IrZr3N (Cmcm), neutral vacant nitrogen site (VN), 30-atom simulation cell, with respect to the elemental phases by r²SCAN+SOC => energy of formation 4.32 eV
GaIn3N2As2 (Cmm2), neutral arsenic on the nitrogen site (AsN), 32-atom simulation cell, with respect to the elemental phases by r²SCAN+SOC (remark: doubtful: it includes the strain energy of another functional's geometry) => energy of formation -1.08 eV
K2MnHgCl6 (P-1) by HSE06 hybrid DFT (remark: not the ground state) => computed largest E_g near the Fermi energy 2.514 eV, computed energy gap between occupied and unoccupied states 2.514 eV, highest spin magnetic moment among all atomic sites 4.584 Bohr magnetons
LaZn5Ga2 (Immm), Sn substituting for Ga, 1 in 8 by r2SCAN meta-GGA => lattice parameter along the a axis 4.122 Å, lattice constant b 7.135 Å, c-axis lattice parameter 9.874 Å, average distance from the dopant site to its 7 nearest neighbors 2.742 Å, volume change per atom 1.838 %
MgRuAs (P4/nmm), Fe substituting for Ru, 1 in 8 by r2SCAN meta-GGA => substitutional energy 0.99 eV
(110)-oriented ordered PbS0.5Se0.5 surface (I41/amd), film thickness 4.2 Å by TASK => computed minimum vertical band gap 2.784 eV [observed: bulk PbS0.5Se0.5 (alloy, Fm-3m): band gap 0.33 eV (300 K)]
Pd2Hf2Te7Cl (P-3m1), pair arrangement: intermediate by optB88-vdW (remark: doubtful: it includes the strain energy of another functional's geometry) => pairwise interaction energy ΔE_int (positive = repulsive) 0.937 eV
LiLaSn2 (Cmcm), (001) surface, 11.3 Å film by SevenNet-l3i5 (machine-learned potential) => surface energy 0.48 J m⁻²
L12 Pt3Ti, niobium on the titanium site (NbTi), 1 out of 8 by GGA-PBEsol => electronic density of states near the Fermi level (within about 0.4 eV) 0.916 states/eV per atom
AuFeSc2 (P4/mmm), neutral vacant scandium site (VSc), 32-atom simulation cell, with respect to the elemental phases by r2SCAN meta-GGA => energy of formation 3.24 eV
Sc2ZrGaN (P4/mmm), neutral N interstitial, 40-atom cell by OFR2 => electronic density of states near the Fermi level (within about 0.4 eV) 0.492 states/eV per atom
Ti4Co7Si6 (Im-3m) by HSE12s => electronic density of states near the Fermi level (within about 0.4 eV) 0.737 states/eV per atom
Co4Hf3Si4 (Immm), neutral cobalt on the silicon site (CoSi) (6-fold site), 33-atom simulation cell, with respect to the elemental phases by optPBE-vdW (remark: doubtful: it includes the strain energy of another functional's geometry) => energy of formation 2.32 eV
Pt5Al3 (Pbam), Au substituting for Pt (next to 5 Al and 7 Pt), 1 in 20 by GGA-PBEsol => electronic density of states near the Fermi level (within about 0.4 eV) 0.312 states/eV per atom
(100)-oriented CrInO3 surface (Pnma), film thickness 10.7 Å by HSE06 hybrid DFT (remark: not the ground state) => average distance from each atom to its closest neighbor 1.974 Å, distance between the top and bottom atomic planes of the slab 9.712 Å, shortest interatomic distance 1.857 Å
Ni8Al (I4/mmm) by PET-OMat-S (machine-learned potential) => ΔE_f -0.18 eV/atom
CuY2Se (Cmcm) by PET-OMAD-S (machine-learned potential) => G_Hill 31.29 GPa, Hill-averaged Young's modulus 82.02 GPa, Hill-averaged Poisson ratio 0.311, longitudinal wave velocity of the polycrystalline aggregate 4.368 km s⁻¹, polycrystalline shear wave velocity 2.289 km s⁻¹, Θ_D (elastic) 270.9 K
CuAu2Pd5 (Pbam), neutral vacant palladium site (VPd) (site 3 of 3), 32-atom supercell by HSE06 hybrid DFT => electronic density of states near the Fermi level (within about 0.4 eV) 0.565 states/eV per atom
HgTeCl (P-1), freestanding sheet, N = 2 layers by rVV10 => CBM depth below vacuum 4.74 eV
HfCu2Tl2S4 (C2/m) by GGA-PBEsol => V/N 20.1 Å^3/atom
Mn2ErSi2 (I4/mmm), lanthanum on the erbium site (LaEr), 1 out of 5 by PET-OMat-S (machine-learned potential) => substitutional energy 0.65 eV
(001)-oriented Al2Zn2Au5 surface (C2/m), film thickness 10.4 Å by HSE06 hybrid DFT => computed VBM–CBM gap 0.00 eV
(010)-oriented Zn6Cu5Pd surface (Cmmm), film thickness 5.7 Å by r2SCAN meta-GGA => surface energy 1.46 J m⁻²
Ag3BaSb2 (C2/m) by DFT-LDA (remark: doubtful: it includes the strain energy of another functional's geometry) => ΔE_f -0.38 eV/atom
BaTi2HfO6 (Pmn21), Rb substituting for Ba, 1 in 4 by HLE16 => net magnetic moment of the simulation cell (spin only) 6.999 Bohr magnetons, highest spin magnetic moment among all atomic sites 1.009 Bohr magnetons
RbTlO (C2/m), (110) surface, 10.6 Å film by r2SCAN meta-GGA => CBM depth below vacuum 1.21 eV
PtRuW2 (I4/mmm), neutral vacant platinum site (VPt), 32-atom simulation cell, with respect to the elemental phases by PET-OMat-S (machine-learned potential) => energy of formation 4.07 eV
Al5In3PAs7 (Pm), neutral aluminum on the arsenic site (AlAs) (site 7 of 7), 32-atom simulation cell, with respect to the elemental phases by r²SCAN+D4 (remark: doubtful) => energy of formation 3.60 eV
InRhF6 (C2/m), sheet, 3 layers by HSE12 => computed minimum vertical band gap 4.734 eV
(010)-oriented Bi2AsS2 surface (C2/m), film thickness 6.1 Å by HISS => E_vac − E_VBM 5.55 eV
Ru3WSi2 (P4/mmm), neutral nitrogen interstitial (N_{i}), 24-atom simulation cell, with respect to the elemental phases by rev-vdW-DF2 (remark: doubtful: it includes the strain energy of another functional's geometry) => energy of formation -0.49 eV
ZrBrCl, freestanding sheet by DFT-LDA (remark: doubtful) => CBM depth below vacuum 3.24 eV